According to HISS+SOC, AuAl [P213, No. 198] has a calculated band gap of 0.0 eV. Experimentally, AuAl (monoclinic B31, P21/m) has a band gap of 0 eV (metallic, no gap).

At the HSE06 hybrid DFT level, CoGa2O6 [Pnnm, No. 58] (AFM, alternating (001) planes) shows a calculated smallest direct gap of 0.712 eV and a largest spin moment on one atom of 0.823 μB.

According to SevenNet-0 (machine-learned potential), NaZnAsO4 [I-4, No. 82] has a lowest optical phonon at the zone centre (negative if imaginary) of 117.6 cm⁻¹.

At the DFT (PBEsol) level, Cu3ZnAl2 [Imma, No. 74] shows a density of states within about 0.4 eV of the Fermi level of 0.195 states/eV per atom and an energy relative to the Immm structure of 0.17 meV/atom.

According to SCAN+rVV10, ordered In0.25Al0.75N [R3m, No. 160] has a volume of 12 Å³ per atom.

At the PBE+U level, Eu3Rh8B6 [Fmmm, No. 69] shows a lattice constant a of 5.588 Å, a lattice constant b of 9.993 Å and a lattice constant c of 17.13 Å. Experiment gives it a = 5.537, b = 9.847, c = 17.099 Å (on the paper's own axes).

At the DFT (PBEsol) level, Al8Sn [I4/mmm] shows a lowest optical phonon at the zone centre (negative if imaginary) of 74.04 cm⁻¹.

At the DFT (PBEsol) level, Pb3P2Se6 [P-3, No. 147] shows a calculated smallest direct gap of 1.160 eV.

At the DFT (PBEsol) level, double perovskite Sr2AlTaO6 [Fm-3m] (+2% uniaxial strain along [110]) shows a calculated smallest direct gap of 3.511 eV.

According to SevenNet-l3i5 (machine-learned potential), Rb2TiF5 [P4/mmm, No. 123] has a volume of 21 Å³ per atom.

According to r2SCAN meta-GGA, PbSrInSbO6 [F-43m] (on the lattice of PbSrBiSbO6) (remark: doubtful) has a hole mass (harmonic mean over directions) of 1.375 m_e.

According to DFT (PBEsol), SrCu2O3 [Cmmm, No. 65] (under uniaxial strain of -1.5% in the [001] direction) has a density of states within about 0.2 eV of the Fermi level of 0.313 states/eV per atom, an energy relative to the unstrained cell of 1.126 meV/atom and a uniaxial stress, positive in tension of -1.498 GPa.

At the r2SCAN meta-GGA level, CrSn2O6 [P42/mnm, No. 136] (under uniaxial strain of -1.6% in the [110] direction) shows an onset of strong absorption (10 per μm) of 1.547 eV, a reflectance at 589 nm of 13.86 %, a refractive index at 589 nm of 2.020, an extinction coefficient at 589 nm of 0.509, a refractive index at 193 nm of 1.962 and an extinction coefficient at 193 nm of 1.113.

According to vdW-DF2, Ta3Pb [I-42m, No. 121] has a density of states within about 0.4 eV of the Fermi level of 0.668 states/eV per atom.

At the r2SCAN meta-GGA level, Sr2GeO4 [Fddd, No. 70] shows a lattice constant a of 6.587 Å, a lattice constant b of 10.48 Å, a lattice constant c of 13.07 Å, a density of 4.589 g/cm³, a mean distance to the nearest neighbour of 1.974 Å and a shortest distance from O to its first shell of neighbours of 1.771 Å.

At the r2SCAN+D3(BJ) level, 1T-TiTe2 [P-3m1] (-1% biaxial strain in the (11-20) plane) shows a density of states within about 0.2 eV of the Fermi level of 0.419 states/eV per atom, a mean Fermi velocity of 4.164 10⁵ m/s, an energy relative to the unstrained cell of 1.189 meV/atom and a mean in-plane stress, positive in tension of -0.739 GPa.

According to BEEF-vdW, Fe4Pd4Ni5 [I4/m, No. 87] has a density of states within about 0.4 eV of the Fermi level of 0.852 states/eV per atom, a spin polarisation near the Fermi level of -65.00 % and a largest spin moment on one atom of 2.937 μB.

According to HSE06 hybrid DFT, Cs2PbSi [Cmcm] has a calculated band gap of 0.0 eV.

At the DFT (PBEsol) level, BaC2 [C2/c, No. 15] shows a bulk modulus of 44 GPa.

According to DFT (PBEsol), CrCo2Ge [P4/mmm, No. 123] has a lattice constant a of 3.928 Å, a lattice constant c of 2.970 Å, a density of 8.789 g/cm³, a mean distance to the nearest neighbour of 2.462 Å, a shortest distance from Co to its first shell of neighbours of 2.462 Å and a longest distance from Co to its first shell of neighbours of 2.970 Å.

According to DFT (PBEsol), Y6Sc2O [Fm-3m, No. 225] has a lowest optical phonon at the zone centre (negative if imaginary) of 52.44 cm⁻¹.

At the HSE06 hybrid DFT level, CaVMnP2 [I-4m2] (remark: doubtful) shows a net moment of 0.4 μB per atom.

At the r2SCAN meta-GGA level, PdIn [Pm-3m] shows an elastic constant C44 of 55.52 GPa, a Poisson's ratio (Hill average) of 0.382, a longitudinal speed of sound in a polycrystal of 4.103 km/s, a transverse speed of sound in a polycrystal of 1.795 km/s and an elastic Debye temperature of 232.8 K.

At the HSE06 hybrid DFT level, Cu2BiScSe4 [Pmm2] shows a volume of 26 Å³ per atom.